Calculated properties

- WC-type tantalum arsenide: rev-vdW-DF2 density of states within about 0.2 eV of the Fermi level 0.145 states/eV per atom, Drude plasma energy (mean over directions) 1.805 eV, Drude plasma energy (along c) 2.241 eV, resistivity times mean free path, ρλ (mean over directions) 65.22 10⁻¹⁶ Ω m², resistivity times mean free path, ρλ (in the basal plane) 80.42 10⁻¹⁶ Ω m², resistivity times mean free path, ρλ (along c) 47.32 10⁻¹⁶ Ω m²
- B2 RuAl [Pm-3m]: optB88-vdW density of states within about 0.2 eV of the Fermi level 0.809 states/eV per atom, mean Fermi velocity 5.465 10⁵ m/s
- bcc tantalum, under 8 GPa pressure: r2SCAN meta-GGA density of states within about 0.2 eV of the Fermi level 1.214 states/eV per atom, mean Fermi velocity 6.411 10⁵ m/s
- Ti2TaC2N [P-3m1, #164]: DFT-LDA density of states within about 0.2 eV of the Fermi level 0.336 states/eV per atom
- TaRuAl2 [I-4m2]: DFT (PBEsol) density of states within about 0.2 eV of the Fermi level 0.451 states/eV per atom, mean Fermi velocity 4.369 10⁵ m/s, shear modulus (Hill average) 64.24 GPa, Young's modulus (Hill average) 173.1 GPa, elastic constant C11 247.4 GPa, elastic constant C12 158.8 GPa
- fluorite-type PtGa2 [Fm-3m]: DFT (PBE) density of states within about 0.2 eV of the Fermi level 0.377 states/eV per atom, mean Fermi velocity 10.64 10⁵ m/s
- phi-AgIn2, (001)-plane biaxial strain: -0.5%: AM05 density of states within about 0.2 eV of the Fermi level 0.389 states/eV per atom
- TiSi [Fm-3m]: DFT (PBE) density of states within about 0.2 eV of the Fermi level 0.293 states/eV per atom, mean Fermi velocity 3.494 10⁵ m/s
- C15 yttrium dialuminide: DFT (PBE) density of states within about 0.2 eV of the Fermi level 0.589 states/eV per atom
- hcp rhenium [P63/mmc, #194]: AM05 density of states within about 0.2 eV of the Fermi level 0.849 states/eV per atom, mean Fermi velocity 5.481 10⁵ m/s
- In [I4/mmm], at 1.5 GPa: AM05 density of states within about 0.2 eV of the Fermi level 0.432 states/eV per atom, mean Fermi velocity 15.50 10⁵ m/s, Drude plasma energy (mean over directions) 11.07 eV, Drude plasma energy (in the basal plane) 11.29 eV, Drude plasma energy (along c) 10.62 eV, resistivity times mean free path, ρλ (mean over directions) 6.707 10⁻¹⁶ Ω m² [experimental value: In (I4/mmm) at ambient pressure: plasma energy = 10.9 eV (unrestricted Drude plus two-Lorentz fit)]
- Nb2TiC3 [P-3m1, #164], fixed Hf2TiC3 cell: DFT (PBEsol) density of states within about 0.2 eV of the Fermi level 0.354 states/eV per atom, Drude plasma energy (mean over directions) 5.779 eV, Drude plasma energy (in the basal plane) 5.708 eV, Drude plasma energy (along c) 5.920 eV, resistivity times mean free path, ρλ (mean over directions) 9.714 10⁻¹⁶ Ω m², resistivity times mean free path, ρλ (in the basal plane) 9.931 10⁻¹⁶ Ω m²
- TaZrC2 [P-6m2, #187]: DFT (PBE) density of states within about 0.2 eV of the Fermi level 0.673 states/eV per atom, mean Fermi velocity 3.255 10⁵ m/s
- C15 YPt2: DFT (PBE) density of states within about 0.2 eV of the Fermi level 0.547 states/eV per atom
- YB6 [Pm-3m]: LAK density of states within about 0.2 eV of the Fermi level 0.117 states/eV per atom
- Mo2ZrTiN4 [P4mm, #99]: r2SCAN meta-GGA density of states within about 0.2 eV of the Fermi level 0.612 states/eV per atom